Computed values

Formula, Space group, System, Theory, Computed band-gap energy [eV], lab value
IrSbSe, "Pca2₁, #29", -, DFT-r2SCAN, 1.12, -
LiRu₄B₄, "P4₂/n, #86", spin-restricted, DFT-r2SCAN, 0.00, -
AgPbSeF, "P4/nmm, #129", -, HSE06 with spin-orbit coupling, 1.82, -
SiP2O7, P63/m, -, GW (G0W0@r2SCAN), 10.10, -
LiLuTe₂, "R-3m, #166", -, DFT-HSE06, 1.66, -
ThI₂Cl₂, "I2₁2₁2₁, #24", -, DFT-PBE, 2.79, -
ZrBeSi, P-6m2, -, DFT-PBE, 0.00, -
PdSeS, "Pca2₁, #29", -, DFT-HSE06, 0.81, "PdSeS (alloy, Pbca): band gap = 0.65 eV"
CsZnAlF₆, "Imma, #74", -, DFT-r2SCAN, 5.87, -
B₄O₄F₄, "I4/mmm, #139", -, an optimally tuned hybrid, 11.95, -
AlHfO₂N, "Pnma, #62", -, DFT-HSE06, 5.40, -
Cs₂Hg₂O₃, "Imm2, #44", -, DFT-HSE06, 3.55, -